First-principles data

LiCa$_2$IBr$_2$ClF (space group P1)
functional: r2SCAN+rVV10
total magnetic moment per atom: 0.00 Bohr magnetons per atom

Ca$_6$MgCu$_5$PbP$_5$ (space group Amm2), no spin
functional: r2SCANh
cell volume per atom: 20.0 Å³ per atom

AgF (space group P6$_3$/mmc)
functional: r2SCAN+rVV10
cell volume per atom: 13.8 Å³ per atom
measured: AgF (Fm-3m): volume = 14.89 Å³/atom (diffraction)

Zr$_3$PbB$_5$ (space group P$\bar{3}$m1)
functional: r2SCAN meta-GGA
density ρ: 7.64 g/cm³
crystal binding energy relative to isolated atoms: 6.53 eV/atom
density of states at the Fermi level: 0.207 per eV per atom

CdGa$_2$SiP$_4$ (space group I$\bar{4}$2m)
functional: r2SCAN meta-GGA
ΔE$_f$: -0.40 eV/atom

LiCrF$_6$ (space group P$\bar{1}$), (010) facet
functional: r2SCAN+U+rVV10
surface energy: 0.17 J/m2

Tb$_2$SeS (space group R3m), (01$\bar{1}$2) facet
functional: RPBE
RPBE molecular adsorption energy of N$_2$: -1.22 eV

Ti$_2$Ge$_2$F$_{15}$ (space group P3)
functional: r2SCAN+U+rVV10
modulus of rigidity: 4 GPa
Young's modulus E: 10 GPa

ScWO$_4$Cl (space group P4/nmm)
functional: r2SCAN meta-GGA
cell volume per atom: 17.9 Å³ per atom

Na$_3$Ba$_{13}$Ir$_4$ (space group Im$\bar{3}$m)
functional: r2SCAN+rVV10
cell volume per atom: 46.3 Å³ per atom

RbHf$_4$N$_5$ (space group R3m)
functional: r2SCAN meta-GGA
density ρ: 10.89 g/cm³
energy above the lowest-energy combination of other phases: 18 meV per atom
crystal binding energy relative to isolated atoms: 6.70 eV/atom
density of states at the Fermi level: 0.06 per eV per atom

K$_3$TlNbO$_3$F$_3$ (space group Aem2)
functional: r2SCAN+rVV10
density ρ: 4.62 g/cm³
energy above the lowest-energy combination of other phases: 17 meV per atom
crystal binding energy relative to isolated atoms: 4.79 eV/atom

TlCuF$_3$ (space group I4/mcm)
functional: r2SCAN meta-GGA
ΔE$_f$: -1.91 eV/atom

SrCaHf2O6 (space group Pmc21), F on O's site
functional: the study of a defect in HSE06 (with r2SCAN+rVV10's lattice and size correction)
dopant donor level below the CBM (HSE06): 0.08 eV
defect acceptor charge transition level (CTL) relative to E$_V$ from the HSE06 hybrid functional: 5.95 eV
depth of the deepest CTL from the closest band edge (HSE06 hybrid functional): 0.08 eV

Li$_3$LaGdNb$_{19}$O$_{32}$ (space group P1)
functional: r2SCAN meta-GGA
remark: the magnetic order is undecided
total magnetic moment per atom: 0.12 Bohr magnetons per atom

CaZr$_2$WO$_8$ (space group I$\bar{4}$2m), (001) facet
functional: r2SCAN meta-GGA
surface energy: 0.69 J/m2

InVO$_4$ (space group Pnma)
functional: r2SCAN+rVV10
K$_0$: 85 GPa
measured: InVO4 (CrVO4-type, Cmcm): bulk modulus = 69 GPa

BeSi$_4$O$_9$ (space group C2)
functional: HSE06 hybrid DFT
calculated E$_{gap}$: 7.55 eV

Nd3AsSe3 (space group P213)
functional: r2SCAN+rVV10
cell volume per atom: 25.2 Å³ per atom

Cr$_2$(TeO$_3$)$_3$ (space group P6$_3$/m), (11$\bar{2}$2) facet
functional: r2SCAN meta-GGA
surface energy: 0.58 J/m2

Ru$_2$Nb$_3$O$_{10}$ (space group Pna2$_1$), (120) facet
functional: r2SCAN meta-GGA
WF: 4.55 eV

Zn$_5$O$_4$S (space group I$\bar{4}$)
functional: PBE0
E$_g$ (PBE0): 3.17 eV

PbO$_2$ (space group P$\bar{3}$m1)
functional: r2SCAN meta-GGA
modulus of rigidity: 24 GPa
Young's modulus E: 61 GPa

Co$_8$Ge (space group I4/mmm)
functional: r2SCAN meta-GGA
cell volume per atom: 11.2 Å³ per atom